Calculated properties

As measured, unstrained SiC (3C, F-43m) has a smallest direct gap of 6.0 eV (298 K). When 8H-SiC (+1.5% [1-100] uniaxial strain) is calculated with HSE06, the calculated smallest direct gap is 3.820 eV. Measurements on Pt (Fm-3m) find a volume of 15.09 Å³/atom (diffraction). We ran optB88-vdW on Pt (Im-3m) and found that its volume is 16.0 Å³/atom. When PbSi7C2Ge6 (Imm2, No. 44) (+0.8% [001] uniaxial strain) is calculated with MACE-MPA-0 (machine-learned potential), the volume is 19.5 Å³/atom. We ran PBEsol on Cu2Si (Immm, No. 71) and found that its bulk modulus is 154 GPa. When h-BN (+4.5% [1-100]/[0001] shear strain) is calculated with GFN1-xTB (tight binding), the energy relative to the unstrained cell is 0.018 meV/atom and the shear stress is 0.017 GPa. Experimentally, unstrained YZnAsO (P4/nmm) has a band gap of 1.9 eV (optical). When YZnAsO (P4/nmm, No. 129) (lattice fixed to that of YZnPO) is calculated with GW (G0W0@HSE06), the calculated band gap is 1.96 eV. When RbPtO6I (P312) (-1.6% biaxial strain in the (11-20) plane) is calculated with vdW-DF, the energy relative to the unstrained cell is 2.123 meV/atom and the mean in-plane stress, positive in tension is -1.203 GPa. When CdBe7S5Se3 (P3m1, No. 156) is calculated with r2SCAN, the calculated smallest direct gap is 2.387 eV. When Li2SrTe2 (P-3m1, No. 164) is calculated with HSE06, the calculated band gap is 3.16 eV. When Al5P3Sb2 (R3m, No. 160) is calculated with PBEsol, the bulk modulus is 69 GPa. We ran PBEsol on AlB4N5 (I-4m2) (remark: doubtful) and found that its hole mass (harmonic mean over directions) is 0.957 m_e. When L12 VPd3 ((111) plane strained biaxially by +2.4%, remaining dimensions unchanged) is calculated with HSE06 (remark: not the ground state), the lowest optical phonon at the zone centre (negative if imaginary) is 103.0 cm⁻¹. We ran PBEsol on BeCd3Se2Te2 (Pmm2, No. 25) and found that its bulk modulus is 51 GPa. When BaSrCuO2Se (I4/mmm, No. 139) (+1% (001) biaxial strain) is calculated with HSE06, the density of states within about 0.4 eV of the Fermi level is 0.247 states/eV per atom, the energy relative to the unstrained cell is 2.422 meV/atom and the mean in-plane stress, positive in tension is 1.983 GPa. In the lab, Ag4Sc (I4/m) shows a volume of 17.58 Å³/atom (diffraction). We ran r2SCAN on Ag4Sc (I4/m, No. 87) and found that its volume is 17.7 Å³/atom. When α-KHF2 (I4/mcm, No. 140) is calculated with HSE06, the calculated band gap is 9.41 eV. When CIn4Cl6O (R3m) is calculated with HSE06+D3(BJ), the lowest optical phonon at the zone centre (negative if imaginary) is -64.31 cm⁻¹. When VIrSn (F-43m, No. 216) is calculated with PET-OMat-S (machine-learned potential), the lowest optical phonon at the zone centre (negative if imaginary) is 182.7 cm⁻¹, the mean lattice thermal conductivity at 300 K is 8.007 W/(m K) and the mean lattice thermal conductivity at 300 K with a single isotope of each element is 8.071 W/(m K). When CdZnGe2Bi4 (I-4) is calculated with r2SCAN, the lowest optical phonon at the zone centre (negative if imaginary) is 23.25 cm⁻¹. We ran HSE06 on BiGaF6 (R-3, No. 148) (+0.5% (11-20) biaxial strain) and found that its calculated band gap is 6.18 eV. We ran r2SCAN on Cs2H2FCl3 (Fmm2, No. 42) (-1.2% [100] uniaxial strain) and found that its lattice constant a is 8.646 Å, its lattice constant b is 10.02 Å, its lattice constant c is 10.34 Å, its density is 2.915 g/cm³, its mean distance to the nearest neighbour is 1.930 Å and its shortest distance from Cs to its first shell of neighbours is 3.480 Å. We ran PBEsol on MgSc2Ti (Cmmm) (remark: doubtful: it relaxed to a cell whose proportions differ from the given one's by over 8%) and found that its volume is 21.3 Å³/atom. We ran r2SCAN+D4 on CuBC4N4 (P-43m, No. 215) (-1.5% [001] uniaxial strain) and found that its volume is 15.5 Å³/atom. Experimentally, SrTiO3 (Pm-3m) has a static permittivity of 310 (293 K). When cubic SrTiO3 is calculated with LDA+U, the static permittivity is 117.1. When Y3Ni2Au (P4/mmm, No. 123) (lattice fixed to that of Y3Ni2Cu) is calculated with HSE06, the calculated band gap is 0.00 eV. When Ta2W4Mo (R-3m) is calculated with PBEsol (remark: without LO-TO splitting), the top optical phonon is 238 cm-1. We ran PET-OMat-S+D3(BJ) (machine-learned potential) on Ge5C3 (I-42m, No. 121) and found that its elastic constant C44 is 130.6 GPa, its Poisson's ratio (Hill average) is 0.196, its Vickers hardness (empirical estimate) is 15.65 GPa, its longitudinal speed of sound in a polycrystal is 6.864 km/s, its transverse speed of sound in a polycrystal is 4.220 km/s and its elastic Debye temperature is 572.0 K. When K2Au2Se3S (Amm2, No. 38) is calculated with optB88-vdW, the calculated smallest direct gap is 1.188 eV. When HfTi3O8 (Pm, No. 6) is calculated with HSE06, the calculated band gap is 4.58 eV. When Be2CdZn2S5 (R3m, No. 160) (+1% (11-20) biaxial strain) is calculated with MACE-MPA-0 (machine-learned potential), the lowest optical phonon at the zone centre (negative if imaginary) is 43.07 cm⁻¹. We ran PBEsol on ZrTi3Si4 (Cm, No. 8) (-2% [100] uniaxial strain) and found that its density of states within about 0.2 eV of the Fermi level is 0.393 states/eV per atom, its energy relative to the unstrained cell is 3.279 meV/atom and its uniaxial stress, positive in tension is -3.320 GPa. When TlAlNAs (R3m) is calculated with WC, the calculated band gap is 0.00 eV.